Formula; Space group; Case; Theory; Remark; Result; observed
Ru3 Si1; Fm-3m; -; DFT (r2SCAN); -; V/N 13.5 Å³/atom; -
GaB2As3; Imm2; -; CAM-B3LYP; -; theoretical direct band gap 4.431 eV; -
C8H6N2O2S4; P-1; -; optB88-vdW; -; theoretical electronic band gap 1.11 eV; -
ordered Cs2Cd0.5Zn0.5Pb; C2/m; -; MACE-MPA-0 (machine-learned potential); -; V/N 47.3 Å³/atom; -
Na3Ag3As2; R-3m; on the lattice of Na3Ag3Sb2; hybrid DFT (HSE06); -; theoretical electronic band gap 1.00 eV; -
O3 W1; P-421m; -0.8% uniaxial strain along [001]; DFT-PBEsol; -; V/N 13.9 Å³/atom; unstrained O3 W1 (P21/c): volume 13.22 Å³/atom (diffraction)
Rh; Im-3m; -; r²SCAN+SOC; doubtful; "DOS near E_F (about ±0.2 eV) 1.533 states/eV per atom; maximum local spin moment 0.768 μB"; -
Ca2 Mg1 Se7 Si2; P-421m; -; DD-PBE0; -; "onset energy of strong light absorption (abs. coeff. 10/μm) 4.254 eV; reflectance (589 nm) 15.98 %; n(589 nm) 2.332; k at 589 nm 0.000; n(193 nm) 2.453; k at 193 nm 1.752"; -
Ag1 C2 K1 N2; R-3m; -; DFT-PBEsol; -; "hole eff. mass (directional harmonic avg.) 2.728 mₑ; C11 11.22 GPa; C12 5.54 GPa; C13 15.46 GPa; C33 69.18 GPa"; -
Sb2Se2Te; R-3m; -2% uniaxial strain along [11-20]; r²SCAN+D3(BJ); -; theoretical electronic band gap 0.48 eV; -
Co2 Ge4 Ir1 Ni1; Pm; -; r²SCAN+rVV10; -; formation enthalpy -0.21 eV atom⁻¹; -
Al3 Pt2; P-3m1; +1% uniaxial strain along [11-20]; HSE12s; -; theoretical electronic band gap 0.00 eV; -
Mn1 Pd6 Ta1; P4/mmm; at 10 GPa; DFT-PBEsol; -; net magnetic moment μ 0.56 Bohr magnetons per atom; -
Ag1 Au1 S4; P2/c; +1% biaxial strain in the (001) plane; B1WC; -; theoretical direct band gap 1.849 eV; -
C1 Hf4 O1; Cmmm; -; DFT (r2SCAN); -; V/N 15.8 Å³/atom; -
Ca2 In1 La1 S4; P2/m; +2.4% biaxial strain in the (001) plane, other dimensions held; DFT (r2SCAN); -; "⟨d_NN⟩ 2.919 Å; shortest In–neighbor distance in the first coordination shell 3.088 Å; longest In–neighbour distance in the first coordination sphere 3.152 Å"; -
Ca1 O3 Sn1; P4/mbm; -; DFT-PBEsol; -; "onset energy of strong light absorption (abs. coeff. 10/μm) 3.753 eV; reflectance (589 nm) 14.29 %; n(589 nm) 2.216; k at 589 nm 0.000; n(193 nm) 2.448; k at 193 nm 1.167"; -
AuBiAs; P213; -; hybrid DFT (HSE06); -; bulk modulus B_0 85 GPa; -
MgMnRh2; R-3m; -; DFT-PBEsol; -; "DOS near E_F (about ±0.4 eV) 0.674 states/eV per atom; shear modulus (VRH average) 75.22 GPa; VRH-averaged elastic modulus E 196.1 GPa; C11 290.9 GPa; C12 115.2 GPa; C13 92.86 GPa"; -
Ag6 Cu2 In1; Immm; -; SOGGA11; -; DOS near E_F (about ±0.2 eV) 0.325 states/eV per atom; -
Y2IrCu3; R-3m; on the lattice of Y2IrNi3; DFT (r2SCAN); -; DOS near E_F (about ±0.2 eV) 0.575 states/eV per atom; -
Cd1 Pb2 Sn1 Te4; R3m; -; SCAN; -; theoretical electronic band gap 0.23 eV; -
Hg2Zn5S5Se2; R3m; -0.8% biaxial strain in the (0001) plane; Stillinger-Weber (force field); -; V/N 22.0 Å³/atom; -
HfNb2Si2C5; R3m; -4.5% biaxial strain in the (0001) plane, other dimensions held; OFR2; -; DOS near E_F (about ±0.2 eV) 0.396 states/eV per atom; -